{"formula": "TiNbN2", "sg": "I41/amd", "case": "(001) surface, 8.7 Å film", "xc": "DFT-PBE", "density of electronic states g(E) within roughly 0.2 eV on either side of the Fermi level [states/eV per atom]": 0.522}
{"formula": "S2 V1", "sg": "R-3m", "case": "2D sheet, 1 layer thick", "xc": "DFT (LDA)", "energy of cleavage [J m-2]": 0.39}
{"formula": "C1 Cs1 N1 S1", "case": "(100) thin film, roughly 8 Å in thickness, outermost S sites occupied by Se", "xc": "DFT-PBE", "conduction band minimum below the vacuum level [eV]": 1.54}
{"formula": "Na5LiC6", "sg": "Imm2", "case": "(010) surface, 6.1 Å film", "xc": "r²SCAN+D3(BJ)-ATM", "E_surf [J m-2]": 0.54}
{"formula": "Cd1 Se1", "case": "(110) thin film, ca. 13 Å thick", "xc": "HSE06@PBE", "conduction band minimum below the vacuum level [eV]": 4.44}
{"formula": "Cr1 S3 Si1", "case": "2D sheet", "xc": "rSCAN", "remark": "not the ground state", "largest atomic spin magnetic moment [μ_B]": 3.054}
{"formula": "zircon-type ScPO4", "xc": "DFT (r2SCAN)", "calculated largest eigenvalue gap in the neighborhood of the Fermi level [eV]": 5.200, "calculated energy separation between the highest filled and lowest empty states [eV]": 5.200, "measured": "band gap 7.2 eV"}
{"formula": "Hf1 S1 Se1", "sg": "P-6m2", "case": "S_i^× defect, 24-atom supercell, referenced to the pure elements", "xc": "SCAN", "remark": "doubtful: it includes the strain energy of another functional's geometry", "defect formation enthalpy ΔH_f [eV]": 0.38}
{"formula": "3R-MoSSe", "case": "2D sheet, 3-layer slab", "xc": "PBE+D3(BJ)", "remark": "doubtful", "conduction band minimum below the vacuum level [eV]": 5.37}
{"formula": "C1 Ca1 F1 K1 O3", "sg": "P-6m2", "case": "(11-20)-oriented surface, 12.9 Å slab", "xc": "WC", "conduction band minimum below the vacuum level [eV]": 1.13}
{"formula": "Ag3 Au1", "case": "(0001) thin film, roughly 7 Å in thickness, outermost Ag sites occupied by Cu", "xc": "DFT-PBE", "nearest-neighbor distance averaged over all atoms [Å]": 2.734, "thickness t measured between outermost atomic centres [Å]": 4.625}
{"formula": "Pb3GeSn2", "sg": "Imm2", "xc": "PBE+D3(BJ)", "calculated E_gap [eV]": 0.00}